Calculated properties

Cu$_3$Te$_6$BrCl$_2$ in P1 was studied in DFT-LDA, where its calculated band gap equals 0.0 eV.
Within DFT (PBEsol), Sn$_3$Ni$_4$Y$_2$Mg in P$\bar{4}$m2 (in the unit cell of MgY$_2$Ni$_4$Ge$_3$) is found to have a calculated band gap of 0.0 eV.
Within vdW-DF-cx, Bi$_4$Au$_4$Sr in I4/m is found to have a calculated band gap of 0.0 eV.
MgHg$_2$STe$_2$ in I$\bar{4}$m2 (biaxial ε$_∥$ = +1%, (110) plane) was studied in r²SCAN+rVV10, where its calculated band gap equals 0.5 eV.
Within DFT (PBEsol), Zn$_4$CdMgSe$_6$ in P3m1 (under uniaxial strain of -1.5% in the [1$\bar{1}$00] direction) is found to have a calculated band gap of 0.8 eV.
Within GLLB-SC, delafossite copper gallium oxide in R$\bar{3}$m (+3.38% [1$\bar{1}$00]/[0001] shear strain) (remark: doubtful: the k-points may have missed a band edge, or a crossing of bands) is found to have a calculated band gap of 2.1 eV. When unstrained CuGaO2 (R-3m) is measured, the band gap is 2.55 eV (powder, optical absorption).
Within DFT-LDA, TaFeGa5 in P4/mmm (-0.75% biaxial strain in the (001) plane) is found to have a calculated band gap of 0.0 eV.
URh2Si2 in I4/mmm was studied in r2SCAN meta-GGA, where its calculated band gap equals 0.0 eV.
Within HSE06 hybrid DFT, Al$_2$SrCa$_2$As$_4$ in C2/m (remark: doubtful) is found to have a calculated band gap of 0.6 eV.
Al$_4$B$_2$N$_2$As$_3$P in P1 was studied in GW (G₀W₀@r²SCAN), where its calculated band gap equals 1.1 eV.
Within r2SCAN meta-GGA, Al$_2$AgSe$_4$ in P$\bar{4}$2m (in the unit cell of AgAl$_2$Te$_4$) is found to have a calculated band gap of 0.0 eV.
trimanganese silicide (Mn$_3$Si) in Pm$\bar{3}$n was studied in HISS, where its calculated band gap equals 0.0 eV. In the lab, Mn3Si (Fm-3m) shows a band gap of 0 eV (metallic, no gap).
Within HSE12, gallium tantalate (GaTaO$_4$) in P1 is found to have a calculated band gap of 5.2 eV. In the lab, GaTaO4 (P2/c) shows a band gap of 4.61 eV (powder, diffuse reflectance).
fct PtCo was studied in HSE06 hybrid DFT, where its calculated band gap equals 0.0 eV. In experiments on PtCo (phase not stated), the band gap is 0 eV (metallic, no gap).
Ba$_2$OHI in C2/m was studied in HSE06 hybrid DFT, where its calculated band gap equals 4.2 eV.
Ca$_2$GeS$_4$ in P2$_1$/m was studied in TASK, where its calculated band gap equals 3.3 eV.